Computed values

## Zr2OsN2 (#139)
PBEsol results
phonon-limited resistivity at 300 K along the best direction: 39.25 μΩ cm
ratio of the highest to the lowest resistivity by direction: 1.27
phonon-limited resistivity at 77 K by Ziman's formula: 4.50 μΩ cm
rise of the phonon-limited resistivity with temperature at 300 K: 0.44 % per K
Drude lifetime of the electrons at 300 K: 7.9 fs
plasma energy in PBEsol: 3.82 eV

## Hg3GeF6 (P2/m)
rev-vdW-DF2 results
formation energy: -1.8 eV per atom

## M-NdNbO4
r2SCAN results
static dielectric constant: 21
measured: static permittivity 19.6 (ceramic, at microwave frequency)

## SnSO4 (#5)
r2SCAN+rVV10 results
volume: 14 Å³ per atom
measured: SnSO4 (Pnma): volume 13.87 Å³/atom (diffraction)

## Rb2MnGeCl6 (Amm2)
r2SCAN+rVV10 results
net magnetic moment: 0.0 μB per atom

## KBF4 (F-43m)
r2SCAN results
volume: 15 Å³ per atom
measured: KBF4 (Pnma): volume 13.97 Å³/atom (diffraction)

## HfNb4SnC4 (#160)
PBEsol results
formation energy: -0.6 eV per atom

## Pt2Cd2In (#127)
r2SCAN results
density: 12.59 g/cm³
energy above competing phases: 86 meV/atom
cohesive energy: 3.57 eV/atom
states at Fermi level: 0.32 per eV per atom

## Si3H (#164)
an independent-particle absorption spectrum (r2SCAN+D3, shifted to HSE06's gap) results
remark: by direct transitions alone, 1.73 eV above the indirect gap
photon energy at which absorption reaches 1 per μm: 3.16 eV

## CsCl-type LuPd (Pm-3m)
PBEsol, quasi-harmonic to first order results
mean linear thermal expansion at 300 K by PBEsol: 12.7 10⁻⁶/K
mean linear thermal expansion from 300 to 1000 K by PBEsol: 13.0 10⁻⁶/K
mean Grüneisen parameter at 300 K by PBEsol: 2.00
thermal pressure coefficient at 300 K by PBEsol: 4.24 MPa/K

## Li2US3 (#12)
r2SCAN results
remark: the magnetic order is undecided
largest atomic moment: 1.91 μB
magnetisation: 0.19 T
size of the spin polarisation at Fermi level: 100 %
lead of parallel spins over the best other order: 1 meV per magnetic atom

## IrSb (P63/mmc), compare: mixture
BEEF-vdW against the same mixture results
energy in BEEF-vdW above the mixture of its competing phases: 92 meV per atom

## Sc3RhC4 (#71)
r2SCAN+rVV10 results
formation energy: -0.6 eV per atom

## CsICl2 (#166)
a fit to the RPA's screening (on r2SCAN's bands) results
inverse range of the screening: 1.22 Å⁻¹

## LaB2N3 (Cm)
r2SCAN results
net magnetic moment: 0.0 μB per atom

## Ag2Te (#62)
r2SCAN results
volume: 24 Å³ per atom
measured: Ag2Te (P21/c): volume 22.56 Å³/atom (297 K, diffraction)